Li6Cd5 (Ibam), wavelength: 633, thickness: 10 by PBEsol => minimum ħω_p over polarizations 4.15 eV, ratio of the two largest principal plasma energies (smaller/larger) 0.90, spectral reflectance at 633 nm 80 %, −Re(ε)/Im(ε) at a wavelength of 633 nm 1.67, CIELAB lightness 91, color coordinate a* 0.00
Li9Cu5Si5 (R3m) by r2SCAN => ratio of the two largest principal plasma energies (smaller/larger) 1
lautite (CuAsS) by HSE06+D3 => volume per atom 18.7 Å³/atom; vs experimental value: volume 19.37 Å³/atom (diffraction)
LiCa2Pd3 intermetallic (#166) by PBEsol => mass density 6.20 g/cm^3, electronic DOS g(E_F) 0.40 per eV per atom
K2Mg2Si2O7 (P-31m) by r2SCAN+rVV10 => wavenumber of the lowest optical phonon at the Γ point 141 cm-1, max. Gamma-point phonon frequency (incl. LO/TO splitting) 1022 cm-1
GaRaGeH (#156) by r2SCAN => enthalpy of formation -0.52 eV per atom
molybdenum phosphide MoP3 (#62) by r2SCAN => current spin polarisation (positive for majority spin) 0.0 %, lowest intraband plasma frequency over all polarization directions 1.94 eV, free-carrier plasma frequency along the direction where it is highest 3.44 eV, resistivity scaling figure of merit ρ_0 × λ 23.6 10⁻¹⁶ Ω m², ρλ along the best axis 14.4 10⁻¹⁶ Ω m², resistivity–mean free path product along the least favorable axis 45.2 10⁻¹⁶ Ω m²
Zn5Sb2Br4 (#5) by r2SCAN+rVV10 => volume per atom 28.3 Å³/atom
Ba2PdPt intermetallic (#51) by PBEsol => ρ(300 K) 41.4 μΩ-cm
AlB2-type TiB2 (P6/mmm) by PBEsol, quasi-harmonic to first order => α_L (directional mean, 300 K, PBEsol) 4.8 ×10⁻⁶ K⁻¹, average linear thermal expansion coefficient from 300 to 1000 K calculated with PBEsol 6.9 ×10⁻⁶ K⁻¹, GGA-PBEsol mean Grüneisen coefficient at 300 K 1.29; vs experimental value: linear thermal expansion coefficient 7.5 10⁻⁶/K (polycrystal, 298 to 1273 K)
NbCs2SCl5 (#107) by G₀W₀@r2SCAN => smallest direct energy gap from single-shot GW with r²SCAN orbitals and eigenvalues 4.11 eV, G₀W₀/r²SCAN gap difference E_g(direct) − E_g(fundamental) 0.06 eV
aluminum boride AlB2 (#191) by PBEsol => wavenumber of the lowest optical phonon at the Γ point 298 cm-1, maximum phonon frequency ω_max at the Gamma point (no NAC) 976 cm-1; vs experimental value: highest zone-centre phonon 980 cm⁻¹ (hexagonal AlB2-type, Raman scattering)
Li5OBr3 (#123) by r2SCAN (remark: without LO-TO splitting) => highest phonon wavenumber at q = 0 (without LO–TO splitting) 541 cm-1
cesium lutetium sulfide CsLuS2 (#194) by r2SCAN => mass density 5.56 g/cm^3, cohesive energy of the solid 4.82 eV per atom
strontium tin chloride SrSn2Cl6 (#62) by r2SCAN+rVV10 => volume per atom 25.5 Å³/atom
Mg4PdAg2Bi intermetallic (#123) by r2SCAN => volume per atom 19.4 Å³/atom
CsF3 (Pa-3) by HSE06 => calculated E_g 4.54 eV
SiSeS (#24) by r2SCAN => mass density 3.15 g/cm^3, energy above the convex hull of competing phases 21 meV atom⁻¹, cohesive energy of the solid 4.00 eV per atom; vs experimental value: SiSeS (phase not stated): density 2.67 g/cm³ (orthorhombic, shock-synthesised, X-ray density)
SrCaPb intermetallic (#194) by r2SCAN => −Re(ε)/Im(ε) at a wavelength of 300 nm 0.48, spectral reflectance at 300 nm 46 %, visible light transmission (VLT) at 10 nm film thickness 17 %, variation of reflectance R with polarisation at 300 nm 6 points
cesium indium oxide CsInO2 (#166) by r2SCAN => mass density 6.84 g/cm^3, energy above the convex hull of competing phases 46 meV atom⁻¹, cohesive energy of the solid 3.82 eV per atom
KH4ClF4 (#5), gap: G0W0, wavelength: 157, thickness: 500 by r2SCAN+rVV10 with independent particles and G0W0's gap, at 157 nm => n at 157 nm (for ħω < direct E_g) 1.48, birefringence at 157 nm (if below the direct band gap) 0.105
Nb6PdSn intermetallic (#200) by LDA => enthalpy of formation -0.15 eV per atom
vanadium chromium aluminum carbide VCr2AlC2 (#194) by r2SCAN => mass density 5.27 g/cm^3, energy above the convex hull of competing phases -23 meV atom⁻¹, cohesive energy of the solid 5.38 eV per atom, electronic DOS g(E_F) 0.48 per eV per atom
tantalum ruthenium hydride Ta2RuH (#140) by PBEsol => ξ_clean 19 nm, twice the first moment of the Eliashberg function α²F(ω) 651 meV², relative spread of the superconducting gap Δ_k across the Fermi surface 43 %, defect-free London length λ_L 75 nm, logarithmically averaged phonon energy ħω_log 13.7 meV
ordered K0.5Na0.5TlSe2 (#97) by r2SCAN+rVV10 => static dielectric constant 20.7
Sr4C13P2 (#147) by r2SCAN+rVV10, for the best-conducting or the mean polarisation => energy ħω_pl of the lowest plasma resonance (highest-conductivity or mean polarisation) 1.87 eV
NbTeI (#160) by r2SCAN+rVV10 with independent particles and G0W0's gap => high-frequency dielectric constant ε_∞ in the independent-particle approximation 13.35, spread in the absorption edge across light polarizations 0.08 eV
Ba3P6O6N8 (#147) by HSE06 => enthalpy of formation -1.69 eV per atom
Pa2CN (#123) by phonons alone in PBEsol, at 300 K => electron λ_mfp(300 K) 9.8 nm
silver oxide Ag4O (#215) by r2SCAN => net magnetic moment μ 0.00 Bohr magnetons per atom
RbIO3 (#160) by r2SCAN+rVV10 => net magnetic moment μ 0.00 Bohr magnetons per atom
niobium cobalt germanide Nb4CoGe (#97) by r2SCAN => net magnetic moment μ 0.00 Bohr magnetons per atom